rhombohedral Sm2Zn7Sb7 (samarium zinc antimonide) (R3m) was studied in r2SCAN, where its volume equals 26.9 A^3/atom.
tetragonal MgGaSe2Br (I-42d) was studied in r2SCAN+rVV10, where its theoretical density equals 4.17 g/cm^3, its decomposition energy ΔEd (compound minus competing phases) equals 46 meV atom⁻¹ and its atomisation energy per atom equals 3.46 eV atom⁻¹.
orthorhombic BaWON2 (Amm2) was studied in r2SCAN, where its volume equals 14.2 A^3/atom.
tetragonal CuGaSnS4 (copper gallium tin sulfide) (I-4) was studied in HSE06, where its theoretical bandgap energy equals 2.09 eV.
rhombohedral Hf5SnC3S (R3m) was studied in r2SCAN, where its shear modulus G equals 122 GPa and its E equals 296 GPa.
monoclinic TlCrCl3 (thallium chromium chloride) (Cc) was studied in r2SCAN+U, where its E_f equals -1.29 eV atom⁻¹.
Within PBEsol+DMFT at 600 K with a fixed double counting, paramagnetic, tetragonal CaMn2Si2 (calcium manganese silicide) (I4/mmm) (double counting: fixed, kelvin: 600) is found to have a PM-state E_gap (DMFT) of 0.0 eV, a maximum persistent local moment μ_loc (one Cartesian component, paramagnetic DMFT) of 2.9 μB and a largest unscreened (instantaneous) local moment along one axis within DMFT of 3.20 μB.
Within r2SCAN, U2Os4Ir2B (I4/mmm) is found to have an E_f of -0.41 eV atom⁻¹.
Lu2Ru3Zn (P63/mmc) was studied in r2SCAN, where its E_f equals -0.38 eV atom⁻¹.
Within HSE06, rhombohedral BiCuF6 (bismuth copper fluoride) (R-3) is found to have a volume of 16.4 A^3/atom.
trigonal NaGa3O2F6 (P-3m1) was studied in r2SCAN0, where its theoretical bandgap energy equals 7.64 eV.
Experiment gives Mn2P (hexagonal, P-62m) an ordered moment of 0.02 μB (for Mn, 4.2 K, Mn I site). cubic Mn2P (manganese phosphide) (F-43m) was studied in r2SCAN, where its maximum local magnetic moment equals 3.43 μB, its saturation magnetic polarisation Js equals 0.27 T and its absolute spin polarisation at the Fermi level equals 100 %.
Within r2SCAN linear response, mean field, SrSmFeO4 (I4mm) is found to have a mean-field Néel temperature T_N from linear-response theory of 902 K.
rhombohedral LiLa2FeO6 (lithium lanthanum iron oxide) (R-3) was studied in HSE06, where its E_f equals -2.54 eV atom⁻¹.
Within r2SCAN, cubic CsVCl6 (cesium vanadium chloride) (F-43m) is found to have a theoretical density of 2.50 g/cm^3, a decomposition energy ΔEd (compound minus competing phases) of 27 meV atom⁻¹ and an atomisation energy per atom of 3.15 eV atom⁻¹.
rhombohedral Co3GaSnS2 (cobalt gallium tin sulfide) (R3m) was studied in PBE, where its E_f equals -0.35 eV atom⁻¹.
Within r2SCAN, monoclinic RbMgZr2F11 (rubidium magnesium zirconium fluoride) (Cm) is found to have a net spin moment of 0.00 μ_B/atom.
Within a learned potential, on a structure that the potential relaxed and DFT didn't, rhombohedral NaBiAl2O6 (sodium bismuth aluminum oxide) (R3) is found to have a volume of the MLFF-optimized structure without DFT optimization of 10.41 A^3/atom, a formation energy from a machine-learning potential on its own relaxed structure without DFT relaxation of -2.266 eV atom⁻¹ and an energy relative to competing phases from a machine-learning potential, on a geometry optimized with the potential but not with DFT of 108 meV atom⁻¹.
rhombohedral CeThN3 (cerium thorium nitride) (R-3m) was studied in r2SCAN, where its E_f equals -1.45 eV atom⁻¹.
In the lab, La3WO6(BO3) (P63) shows a volume of 13.25 Å³/atom (diffraction). Within r2SCAN, hexagonal La3WO6(BO3) (P6_3) is found to have a volume of 13.6 A^3/atom.
tetragonal La2NH3 (P4_2/mcm) was studied in HSEsol, where its volume equals 16.1 A^3/atom.
hexagonal HfF3 (hafnium fluoride) (P6_3/mcm) was studied in r2SCAN+rVV10, where its E_f equals -3.32 eV atom⁻¹.
tetragonal LiNbVF6 (lithium niobium vanadium fluoride) (P4_2nm) was studied in r2SCAN, where its net spin moment equals 0.56 μ_B/atom.
trigonal TlPd2Te3 (thallium palladium telluride) (P-3m1) was studied in r2SCAN, from the Fermi surface, where its mean intraband plasma frequency equals 0.96 eV.